First-principles data

We ran r2SCAN on Mg$_{3}$InGa$_{7}$ in Cmcm and found that its cell volume per atom is 20.0 Å³ per atom.
We ran r2SCAN on MgCu$_{4}$Zn in F$\bar{4}$3m and found that its cell volume per atom is 13.4 Å³ per atom.
We ran r2SCAN on La$_{2}$Zn$_{7}$Sn in P$\bar{4}$m2 and found that its cell volume per atom is 20.1 Å³ per atom.
We ran r2SCAN+U on LiMnPu$_{2}$O$_{8}$ in Cmmm and found that its cell volume per atom is 12.0 Å³ per atom.
We ran r2SCAN on Ca$_{3}$Cu$_{8}$Sn$_{4}$ in P6$_{3}$mc and found that its cell volume per atom is 18.3 Å³ per atom.
When Nb$_{3}$MoSe$_{8}$ in Pm is calculated with r2SCAN+rVV10, the cell volume per atom is 21.9 Å³ per atom.
When Sr$_{2}$IrCu$_{3}$Ga$_{4}$ in P$\bar{4}$m2 is calculated with r2SCAN, the cell volume per atom is 18.7 Å³ per atom.
We ran r2SCAN on CaCo$_{3}$Rh$_{3}$As$_{4}$ in P$\bar{6}$m2 and found that its cell volume per atom is 14.6 Å³ per atom.
When Zr4GaPN2 in P-6m2 is calculated with r2SCAN, the cell volume per atom is 15.7 Å³ per atom.
When Y$_{2}$CoRuSi$_{2}$ in P$\bar{4}$m2 is calculated with r2SCAN, the cell volume per atom is 18.2 Å³ per atom.
We ran r2SCAN on SrCu$_{2}$ZnGa in Imm2 and found that its cell volume per atom is 18.8 Å³ per atom.
When C28H20Cl6FeN4 in P-1 is calculated with r2SCAN+rVV10, the cell volume per atom is 11.2 Å³ per atom.
When AgCoPO$_{4}$ in I$\bar{4}$ is calculated with r2SCAN+U, the cell volume per atom is 14.3 Å³ per atom. As measured, AgCoPO4 (P-1) has a volume of 11.54 Å³/atom (diffraction).
When Sr3MgPt3 in Cmcm is calculated with r2SCAN, the cell volume per atom is 25.4 Å³ per atom.
We ran r2SCAN on LiZr$_{2}$(AsO$_{4}$)$_{3}$ in R$\bar{3}$c and found that its cell volume per atom is 15.1 Å³ per atom.
When NaCaDyF$_{6}$ in P3 is calculated with r2SCAN, the cell volume per atom is 12.1 Å³ per atom.